Computed values

When A15 Nb3Sn (+1.6% uniaxial strain along [001]) is calculated with r²SCAN, the atomic volume is 18.7 A^3/atom. Experimentally, unstrained Nb3Sn (Pm-3n) has a volume of 18.33 Å³/atom (diffraction).

We ran GGA-PBEsol on CoCu5Ru6 [Immm] and found that its ΔEf is 0.36 eV per atom.

We ran HSE on Ni5Ti [Cmmm] (-1.5% biaxial strain in the (001) plane) and found that its calculated band gap is 0.00 eV.

When Ag2BaMgNb2O8 [P-3] is calculated with SevenNet-0 (machine-learned potential), the ΔEf is -2.14 eV per atom.